Computed values

Q: What does PET-OMAD-S (machine-learned potential) give for Sc4Zr(110) surface (I4/m) (5.1 Å thick layer)?
A: The surface energy is 1.33 J/m2.

Task: estimate the r2SCAN result for wurtzite CdO(10-10) surface (12.6 Å thick layer).
Answer: surface energy 0.90 J/m2
In the lab, CdO (Fm-3m) shows a mean surface energy of 0.5 J/m² (rough surface enthalpy from heat of dissolution of powder, heat of solution calorimetry).

Q: What does r2SCAN+rVV10 give for Cr incorporated on the vanadium sublattice in Ta2V3Mo (R-3m) (sublattice concentration 1/12) (remark: doubtful: the average over energy may be far from the value at the Fermi level itself, and can even change the other way)?
A: The density of states within about 0.4 eV of the Fermi level is 0.536 states/eV per atom.

Task: estimate the HISS result for CoNi2Te2(010) surface (Ibam) (5.2 Å thick layer) (remark: doubtful: it includes the strain energy of another functional's geometry).
Answer: surface energy 0.45 J/m2

Q: What does LDA give for RbAgH2Br4(010) surface (I222) (12.1 Å thick layer) (remark: doubtful: it includes the strain energy of another functional's geometry)?
A: The surface energy is 0.20 J/m2.

Q: What does PBEsol give for Cu3Au-type Mg3In?
A: The bulk modulus is 43 GPa.

Q: What does HSE12s give for a neutral P vacancy (site 1 of 3) in Y2RuNi3P4 (P-4m2) (30-atom cell)?
A: The density of states within about 0.4 eV of the Fermi level is 0.352 states/eV per atom.

Q: What does r2SCAN give for RuRh2Pd(110) surface (P4/mmm) (3.8 Å thick layer)?
A: The surface energy is 2.52 J/m2.

Q: What does r2SCAN+D3(BJ) give for Al2O3 (P6_3/mmc)?
A: The volume is 9.0 Å³/atom.
In the lab, Al2O3 (R-3c) shows a volume of 8.48 Å³/atom (diffraction).

Q: What does optB88-vdW give for a neutral Sc vacancy in Sc3Zr3FeBi2 (P-62m) (27-atom cell, from the pure elements) (remark: doubtful: it includes the strain energy of another functional's geometry)?
A: The formation energy is 1.55 eV.

Task: estimate the r2SCAN result for Al incorporated on the Zn sublattice in MgCd2ZnTe4 (Pm) (sublattice concentration 1/4) (remark: doubtful).
Answer: net spin moment of the cell 0.167 μB and largest spin moment on one atom 0.049 μB

Task: estimate the r2SCAN result for Co6Ga4Sn3Ge (C2).
Answer: net magnetic moment 0.23 μB/atom

Task: estimate the SevenNet-l3i5 (machine-learned potential) result for Ba4SrTa4O15 (P-3m1) (remark: doubtful: the cell and its end members may not have kept one structure).
Answer: energy of mixing from Ba5Ta4O15 and Sr5Ta4O15 in the P-3m1 structure -1.828 meV/atom

Task: estimate the r2SCAN result for a (110)-oriented film of Ga2NP (around 9 Å in thickness, indices relative to the ordered structure's axes, outermost P exchanged for As).
Answer: electron affinity 3.78 eV

Q: What does HISS give for PdNiAu6(100) surface (I4/mmm) (8.1 Å thick layer)?
A: The computed band gap is 0.00 eV.

Task: estimate the MACE-MPA-0+D3(BJ) (machine-learned potential) result for a sheet of Ga4Se3S (C2/m) (3 layers).
Answer: cleavage energy 0.34 J/m2

Q: What does HSE06 give for YSc4In2N7 (C2/m)?
A: The formation energy is -1.35 eV/atom.

Task: estimate the LDA result for a neutral missing Cd atom in Cd2HgZnS4 (Pmm2) (32-atom supercell, referenced to the pure elements) (remark: doubtful: it includes the strain energy of another functional's geometry).
Answer: formation energy 3.85 eV

Q: What does PBEsol give for a neutral missing In atom in ScCoCuIn (F-43m) (32-atom supercell)?
A: The mean outward shift of the defect site's first shell of neighbours is -0.105 Å and the largest shift of a host atom is 0.122 Å.

Q: What does PBEsol give for Pb2CdSSe2 (I4mm)?
A: The formation energy is -0.50 eV/atom.

Task: estimate the r2SCAN+rVV10 result for the (10-10) surface of SrPd2Al (R-3m) (10.0 Å film) (remark: doubtful).
Answer: density of states within about 0.2 eV of the Fermi level 0.472 states/eV per atom

Q: What does HSE06 give for Co12Al11CdSi6 (P31m)?
A: The density of states within about 0.4 eV of the Fermi level is 0.446 states/eV per atom.

Q: What does HSE06 give for Sr substituting for Ba in BaLa2O4 (Fd-3m) (1 in 4)?
A: The computed widest gap near the Fermi level is 4.913 eV and the computed gap between filled and empty levels is 4.913 eV.

Q: What does HISS+SOC give for a (10-10)-oriented film of Sc3RhCu2 (thickness ≈ 8 Å, indexed as {211} in the underlying cubic cell, Au substituted for the outermost Cu)?
A: The computed band gap is 0.00 eV.